tetragonal ScIrCoB₂ (I4̄m2) / DFT (PBEsol) / incompressibility 220 GPa
tetragonal CO₂ (P4₂/mnm) / optB86b-vdW / incompressibility 9 GPa [lab value: CO2 (I, Pa-3): bulk modulus = 6.1 GPa]
cubic ScPd₂Cd (Fm3̄m) / DFT (r2SCAN) / incompressibility 127 GPa
trigonal W₂RuPd₂Si₄ (P3m1) / DFT (r2SCAN) / incompressibility 172 GPa
CdHg3Zn4Te8 (P3m1) / DFT (PBEsol) / incompressibility 45 GPa
orthorhombic In₂AlSbAs₂ (Imm2) / PET-OMat-S (machine-learned potential) / incompressibility 49 GPa
tetragonal Y₃PdLi₂ (P4/mmm) / PET-OMat-S (machine-learned potential) / incompressibility 41 GPa
orthorhombic SbAlBP₃ (Imm2) / MACE-MPA-0 (machine-learned potential) (remark: doubtful: it relaxed to a cell whose proportions differ from the given one's by over 8%) / incompressibility 47 GPa
In2Ga2S3Te (Pm) / PET-OMat-S (machine-learned potential) (remark: doubtful: it relaxed to a cell whose proportions differ from the given one's by over 8%) / incompressibility 16 GPa
hexagonal RhCo₇ (P6̄m2) / PET-OMat-S (machine-learned potential) / incompressibility 151 GPa
monoclinic PbRuO₃ (P2₁/m) / HSEsol / incompressibility 90 GPa [lab value: PbRuO3 (orthorhombic perovskite Pbnm, Pnma): bulk modulus = 189.8 GPa (powder, 300 K, synchrotron XRD in diamond anvil cell)]
hexagonal PbSiTeO₆ (P6̄c2) / DFT (PBEsol) / incompressibility 121 GPa